HSE06@PBE predicts that rhombohedral indium aluminum sulfide (InAlS₃) (R3c, no. 161) (shear strain of +4.5% between the [112̄0] and [0001] directions) has a calculated band gap of 2.33 eV.

r2SCAN gives Sn3GeSi2N8 (Pm) a mean electron effective mass of 0.26 m_e.

PBE predicts that rhombohedral titanium bismuth iron oxide (TiBiFe₂O₆) (R3, no. 146) (under an applied pressure of 3 GPa) has a density of states within about 0.2 eV of the Fermi level of 0.742 states/eV per atom and a largest spin moment on one atom of 3.592 μB.

MACE-MPA-0+D3(BJ) (machine-learned potential) gives rutile tin dioxide (under an applied pressure of 8 GPa) an elastic constant C44 of 95.68 GPa. In the lab, SnO2 (P42/mnm) at ambient pressure shows a C44 of 103 GPa (single crystal, ultrasonic pulse superposition).

WC+SOC predicts that simple cubic antimony (remark: doubtful) has a density of states within about 0.2 eV of the Fermi level of 0.528 states/eV per atom.

r2SCAN predicts that orthorhombic ordered Mg₀.₅Zn₀.₅Se₀.₂₅Te₀.₇₅ (Fmm2, no. 42) (-1% uniaxial strain parallel to [100]) has an energy relative to the unstrained cell of 0.522 meV/atom and a uniaxial stress, positive in tension of -0.555 GPa.

PBEsol gives anti-Ruddlesden-Popper Sr4Sb2O (I4/mmm) (remark: doubtful) a mean electronic relative permittivity of 9.383 and a long-wavelength refractive index (mean over directions) of 3.063.

rev-vdW-DF2 gives monoclinic hafnium zirconium tin sulfide (HfZr₂SnS₈) (Cm, no. 8) (remark: doubtful: it includes the strain energy of another functional's geometry) a formation energy of -1.41 eV/atom.

LDA gives rhombohedral Ge₂BiSbTe₅ (R3m, no. 160) (+1.6% (0001) biaxial strain, out-of-plane dimension fixed) a calculated band gap of 0.27 eV.

MACE-MPA-0+D3(BJ) (machine-learned potential) predicts that monoclinic ordered Ta₀.₅Nb₀.₅SbO₅ (Pm, no. 6) (remark: without LO-TO splitting) has a highest zone-center phonon frequency of 860 cm-1.

rigid-ion Morse (force field) gives rhombohedral BaTiO3 (R3m) (+0.8% uniaxial strain along [0001]) (remark: doubtful) a volume of 12.9 Å³/atom. Measurements on unstrained BaTiO3 (R3m) find a volume of 12.84 Å³/atom (diffraction).

LDA predicts that Mg3FeF8 (Cmmm) has a net magnetic moment of 0.33 μB/atom.

PBE gives a two-dimensional structure of HfSnSeS₃ (-1.6% in-plane uniaxial strain perpendicular to the shortest lattice vector) a calculated band gap of 0.22 eV.

PBEsol predicts that InGa2As3 (P3m1) (+1.6% biaxial strain in the (10-10) plane, other dimensions held) has an energy relative to the unstrained cell of 5.435 meV/atom and a mean in-plane stress, positive in tension of 2.272 GPa.

MACE-MPA-0 (machine-learned potential) predicts that hexagonal mercury zinc sulfide (HgZn₂S₃) (P6₃mc, no. 186) has a lowest optical phonon at the zone centre (negative if imaginary) of 23.71 cm⁻¹.

PBE gives trigonal manganese copper phosphide (Mn₂Cu₇P₃) (P3̄c1, no. 165) a calculated gap between filled and empty bands at the mesh's k-points, which can be wider than the band gap (0 if under 0.1 eV) of 0.00 eV.

AM05 predicts that TaMoN2 (Imm2) (remark: doubtful: it includes the strain energy of another functional's geometry) has a formation energy of -0.86 eV/atom.

PBE predicts that cubic AgSn intermetallic (Pm3̄m, no. 221) has a density of 8.317 g/cm³, a mean distance to the nearest neighbour of 3.086 Å, a lattice constant a of 3.563 Å and a mean distance from the Sn site to its 8 nearest neighbours of 3.086 Å.

PET-OMAD-S (machine-learned potential) gives ζ-Fe2N-type ditungsten carbide a shear modulus (Hill average) of 132.8 GPa, a Young's modulus (Hill average) of 351.1 GPa, a Poisson's ratio (Hill average) of 0.322, a longitudinal speed of sound in a polycrystal of 5.449 km/s, a transverse speed of sound in a polycrystal of 2.792 km/s and an elastic Debye temperature of 402.9 K. In the lab, W2C (P-31m) shows a Poisson's ratio of 0.286 (polycrystal). In the lab, W2C (hexagonal) shows a Young's modulus of 428 GPa. In the lab, W2C (phase not stated) shows a Debye temperature of 330 K.

PBE gives a two-dimensional structure of Ti₂VS₄Se₂ (lattice fixed to that of Hf₂VS₄Se₂) a mean distance to the nearest neighbour of 2.435 Å, a height between the outermost atoms of 2.868 Å and a mean distance from the Ti site to its 6 nearest neighbours of 2.519 Å.

r2SCAN gives gold a bulk modulus of 155 GPa. As measured, it has a bulk modulus of 166 GPa (fcc).

PBE gives SnGe3Si2N8 (Pm) (+0.5% biaxial strain in the (010) plane) an energy relative to the unstrained cell of 0.654 meV/atom and a mean in-plane stress, positive in tension of 1.861 GPa.

PBEsol predicts that a sheet of CdSn5O6 (on the lattice of MgSn5O6) has a mean distance to the nearest neighbour of 2.199 Å, a height between the outermost atoms of 2.495 Å and a mean distance from the Cd site to its 4 nearest neighbours of 2.175 Å.

WC gives cubic perovskite potassium zinc fluoride (remark: doubtful) a hole mass (harmonic mean over directions) of 1.266 m_e.

PBE predicts that trigonal Ni₂NBr (P3m1, no. 156) has a density of states within about 0.2 eV of the Fermi level of 1.009 states/eV per atom.

rVV10 predicts that trigonal tungsten molybdenum sulfide (W₂MoS₆) (P3m1, no. 156) ((0001) biaxial strain, ε = +1.5%) has a lowest optical phonon at the zone centre (negative if imaginary) of 21.23 cm⁻¹.

WC gives Al3P2As (I-4m2) a transverse speed of sound in a polycrystal of 3.919 km/s and an elastic Debye temperature of 468.9 K.

PBEsol gives HfZrO4 (P-4m2) (+0.8% uniaxial strain along [001]) a mean transverse strain of -0.086 %.

PBE+D3(BJ) gives trigonal ordered InSe₀.₅S₀.₅ (P3m1, no. 156) (under an applied pressure of 6 GPa) (remark: without LO-TO splitting) a highest zone-center phonon frequency of 309 cm-1.

SevenNet-l3i5 (machine-learned potential) predicts that trigonal hafnium tantalum carbide (HfTaC) (P3m1, no. 156) (lattice fixed to that of TiTaC) has a bulk modulus of 262 GPa.

HSE06 predicts that tetragonal tantalum niobium oxide (TaNbO₅) (I4mm, no. 107) has a calculated band gap of 2.65 eV.

r2SCAN predicts that MnGa (Pm-3m) (remark: not the ground state) has a net magnetic moment of 0.00 μB/atom.